Computed values

We ran DFT-r2SCAN on orthorhombic ordered Sr₀.₅Ca₁.₅ZnAs₂ (Amm2) and found that its density is 3.632 g/cm³, its mean distance to the nearest neighbour is 2.559 Å, its lattice constant a is 6.132 Å, its lattice constant b is 6.133 Å, its lattice constant c is 15.52 Å and its mean distance from the As site to its first shell of neighbours is 2.276 Å.
When W3VSi5 (Imm2) is calculated with DFT-PBE, the density is 9.834 g/cm³, the mean distance to the nearest neighbour is 2.626 Å, the lattice constant a is 3.228 Å, the lattice constant b is 9.661 Å, the lattice constant c is 8.045 Å and the mean distance from the V site to its 10 nearest neighbours is 2.660 Å.
When MgZnSn4O10 (Amm2) is calculated with DFT-PBE, the density is 5.549 g/cm³, the mean distance to the nearest neighbour is 2.037 Å, the lattice constant a is 10.37 Å, the lattice constant b is 3.991 Å, the lattice constant c is 10.48 Å and the mean distance from the Sn site to its 6 nearest neighbours is 2.104 Å.
When rhombohedral CrNiCl₆ (R3) is calculated with rev-vdW-DF2 (remark: not the ground state), the density is 3.186 g/cm³, the mean distance to the nearest neighbour is 2.306 Å, the lattice constant a is 5.881 Å, the lattice constant c is 16.89 Å and the mean distance from the Ni site to its 6 nearest neighbours is 2.304 Å.
When tetragonal ordered Sr₀.₅Ba₀.₅NbO₃ (P4/mmm) is calculated with DFT (LDA), the density is 6.471 g/cm³, the mean distance to the nearest neighbour is 2.174 Å, the lattice constant a is 5.693 Å, the lattice constant c is 4.013 Å and the mean distance from the Ba site to its 12 nearest neighbours is 2.859 Å.
In experiments on Cu3Sn (phase not stated), the density is 8.9 g/cm³ (298 K). We ran DFT-PBEsol on hexagonal Cu₃Sn (P6₃/mmc) and found that its density is 9.251 g/cm³, its mean distance to the nearest neighbour is 2.602 Å, its lattice constant a is 5.509 Å, its lattice constant c is 4.226 Å and its mean distance from the Cu site to its 12 nearest neighbours is 2.690 Å.
Experiment gives Ti (P6/mmm) a = 4.625, c = 2.813 Å (ω). Experiment gives Ti (α, hexagonal close-packed, P63/mmc) a density of 4.51 g/cm³ (298 K). We ran DFT-PBEsol on ω-Ti and found that its density is 4.849 g/cm³, its mean distance to the nearest neighbour is 2.667 Å, its lattice constant a is 4.507 Å, its lattice constant c is 2.795 Å and its shortest distance from Ti to another atom is 2.602 Å.
We ran DFT-PBE on NbRuCN (P3m1) and found that its density is 8.472 g/cm³, its mean distance to the nearest neighbour is 2.089 Å, its lattice constant a is 2.960 Å, its lattice constant c is 5.681 Å and its mean distance from the Ru site to its 6 nearest neighbours is 2.227 Å.
We ran DFT-PBEsol on hexagonal AgCu₂Sn (P-6m2) and found that its density is 9.057 g/cm³, its mean distance to the nearest neighbour is 2.678 Å, its lattice constant a is 3.013 Å, its lattice constant c is 8.248 Å and its mean distance from the Sn site to its 12 nearest neighbours is 2.875 Å.
We ran DFT-PBEsol on monoclinic Ga₃PAs₂ (Cm) (atomic ordering with Cm symmetry) and found that its density is 4.957 g/cm³, its mean distance to the nearest neighbour is 2.393 Å, its lattice constant a is 6.839 Å, its lattice constant b is 11.85 Å, its lattice constant c is 6.841 Å and its β of the conventional cell is 109.5 °.
Experimentally, Cr2As (P4/nmm) has a density of 7.04 g/cm³ and a = 3.62, c = 6.346 Å (Cu2Sb type, X-ray diffraction). We ran DFT-PBEsol on tetragonal Cr₂As (P4/nmm) (remark: doubtful) and found that its density is 7.753 g/cm³, its mean distance to the nearest neighbour is 2.431 Å, its lattice constant a is 3.507 Å, its lattice constant c is 6.232 Å and its mean distance from the Cr site to its first shell of neighbours is 2.568 Å.
We ran DFT-PBE on tetragonal Hf₂GeTiO₈ (P-42m) and found that its density is 7.975 g/cm³, its mean distance to the nearest neighbour is 1.898 Å, its lattice constant a is 5.102 Å, its lattice constant c is 4.843 Å and its mean distance from the Ge site to its 8 nearest neighbours is 2.206 Å.
We ran DFT-r2SCAN on monoclinic Li₇NbAs₄ (C2/c) and found that its density is 3.286 g/cm³, its mean distance to the nearest neighbour is 2.554 Å, its lattice constant a is 13.50 Å, its lattice constant b is 6.113 Å, its lattice constant c is 12.10 Å and its β of the conventional cell is 116.7 °.
When InP (F-43m) is measured, the density is 4.79 g/cm³ (theoretical density). When InP (P63mc) is measured, a = 4.142, c = 6.801 Å (nanostructure, X-ray diffraction). When wurtzite InP (P6₃mc) is calculated with DFT-PBE, the density is 4.595 g/cm³, the mean distance to the nearest neighbour is 2.575 Å, the lattice constant a is 4.201 Å, the lattice constant c is 6.894 Å and the mean distance from the P site to its 4 nearest neighbours is 2.577 Å.
When monoclinic W₃TiS₂Se₆ (Pm) is calculated with PBE+D3(BJ), the density is 8.071 g/cm³, the mean distance to the nearest neighbour is 2.468 Å, the lattice constant a is 5.710 Å, the lattice constant b is 3.275 Å, the lattice constant c is 12.51 Å and the β of the conventional cell is 90.02 °.
Experiment gives SnO2 (tetragonal, P42/mnm) a density of 6.9 g/cm³. When fluorite-type SnO₂ is calculated with DFT-PBE, the density is 7.420 g/cm³, the mean distance to the nearest neighbour is 2.221 Å, the lattice constant a is 5.129 Å and the mean distance from the Sn site to its 8 nearest neighbours is 2.221 Å.
We ran DFT-PBEsol on orthorhombic ordered Cs₀.₅Rb₀.₅GaBr₀.₅Cl₂.₅ (Imm2) and found that its density is 3.618 g/cm³, its mean distance to the nearest neighbour is 2.692 Å, its lattice constant a is 7.280 Å, its lattice constant b is 7.323 Å, its lattice constant c is 10.59 Å and its mean distance from the Ga site to its 6 nearest neighbours is 2.604 Å.
We ran DFT-PBE on trigonal ordered Ge₀.₆₂₅Sn₀.₃₇₅ (P3m1) and found that its density is 5.264 g/cm³, its mean distance to the nearest neighbour is 2.582 Å, its lattice constant a is 4.303 Å, its lattice constant c is 14.15 Å and its mean distance from the Sn site to its 4 nearest neighbours is 2.693 Å.
When MoC (hexagonal) is measured, the density is 9150 kg/m³. When orthorhombic MoC (Cmcm) is calculated with DFT-r2SCAN, the density is 7.941 g/cm³, the mean distance to the nearest neighbour is 2.133 Å, the lattice constant a is 3.028 Å, the lattice constant b is 9.972 Å, the lattice constant c is 2.990 Å and the mean distance from the C site to its 2 nearest neighbours is 2.133 Å.
When tetragonal Li₂SrTaNbO₇ (I4mm) is calculated with DFT-PBEsol, the density is 5.744 g/cm³ and the mean distance to the nearest neighbour is 2.028 Å.
When rhombohedral HfNbO₄ (R-3m) is calculated with DFT-PBE, the density is 8.704 g/cm³, the mean distance to the nearest neighbour is 2.177 Å, the lattice constant a is 3.552 Å, the lattice constant c is 17.57 Å and the mean distance from the Nb site to its 8 nearest neighbours is 2.174 Å.
When Ge2ZrO6 (Immm) is calculated with DFT-PBE, the density is 5.915 g/cm³, the mean distance to the nearest neighbour is 1.961 Å, the lattice constant a is 3.945 Å, the lattice constant b is 4.989 Å, the lattice constant c is 9.483 Å and the mean distance from the Ge site to its 8 nearest neighbours is 2.145 Å.
When tetragonal Nb₂CN (I4/mmm) is calculated with DFT-r2SCAN, the density is 7.980 g/cm³, the mean distance to the nearest neighbour is 2.189 Å, the lattice constant a is 4.437 Å and the lattice constant c is 17.91 Å.
When unstrained TiH2 (fcc, Fm-3m) is measured, the density is 3.75 g/cm³. We ran DFT-PBE on delta-TiH₂ ((110) biaxial strain, ε = -0.75%) and found that its density is 3.825 g/cm³, its mean distance to the nearest neighbour is 1.909 Å, its shortest distance from Ti to its first shell of neighbours is 1.909 Å, its longest distance from Ti to its first shell of neighbours is 1.924 Å and its strain normal to the (110) plane is 1.654 %.
We ran DFT-PBEsol on trigonal BeZnSeTe (P3m1) and found that its density is 5.214 g/cm³, its mean distance to the nearest neighbour is 2.398 Å, its lattice constant a is 3.961 Å, its lattice constant c is 6.587 Å and its mean distance from the Be site to its 4 nearest neighbours is 2.384 Å.
Experimentally, Ag (P63/mmc) has a = 2.886, c = 10 Å (diffraction). Experimentally, Ag (phase not stated) has a density of 10.5 g/cm³ (293 K, cubic). When 4H-Ag is calculated with DFT-PBEsol, the density is 10.75 g/cm³, the mean distance to the nearest neighbour is 2.862 Å, the lattice constant a is 2.871 Å, the lattice constant c is 9.333 Å and the mean distance from the Ag site to its 12 nearest neighbours is 2.867 Å.
When TiAl (tetragonal P4/mmm) is measured, a = 2.826, c = 4.074 Å (phase in multiphase Dy-doped Ti-Al alloy, XRD Rietveld refinement). When TiAl (γ, tetragonal, P4/mmm) is measured, the density is 3.84 g/cm³. When gamma-TiAl is calculated with DFT-PBE, the density is 3.830 g/cm³, the mean distance to the nearest neighbour is 2.821 Å, the lattice constant a is 2.821 Å, the lattice constant c is 4.077 Å and the mean distance from the Ti site to its 12 nearest neighbours is 2.842 Å.
We ran DFT-PBE on orthorhombic WCrSiN (Pmm2) and found that its density is 9.714 g/cm³, its mean distance to the nearest neighbour is 2.166 Å, its lattice constant a is 2.754 Å, its lattice constant b is 2.907 Å, its lattice constant c is 5.934 Å and its mean distance from the Cr site to its 2 nearest neighbours is 2.033 Å.
We ran DFT-r2SCAN on orthorhombic W₃C (Pnma) and found that its density is 17.93 g/cm³, its mean distance to the nearest neighbour is 2.175 Å, its lattice constant a is 5.554 Å, its lattice constant b is 7.553 Å, its lattice constant c is 4.978 Å and its mean distance from the W site to its 2 nearest neighbours is 2.204 Å.
When rhombohedral ordered InSe₀.₅S₀.₅ (R3m) is calculated with r2SCAN+D3(BJ), the density is 5.058 g/cm³, the mean distance to the nearest neighbour is 2.583 Å, the lattice constant a is 3.947 Å and the mean distance from the In site to its 4 nearest neighbours is 2.634 Å.
When GaBSb2 (P-4m2) is calculated with DFT-r2SCAN, the density is 5.798 g/cm³, the mean distance to the nearest neighbour is 2.420 Å, the lattice constant a is 3.996 Å, the lattice constant c is 5.810 Å and the mean distance from the Sb site to its 4 nearest neighbours is 2.475 Å.
In the lab, Cs2PtC2 (P-3m1) shows a = 5.63, c = 5.229 Å (diffraction). When Cs2PtC2 (P-3m1) is calculated with DFT-r2SCAN, the density is 5.505 g/cm³, the mean distance to the nearest neighbour is 2.233 Å, the lattice constant a is 5.692 Å, the lattice constant c is 5.212 Å and the mean distance from the Cs site to its 3 nearest neighbours is 3.330 Å.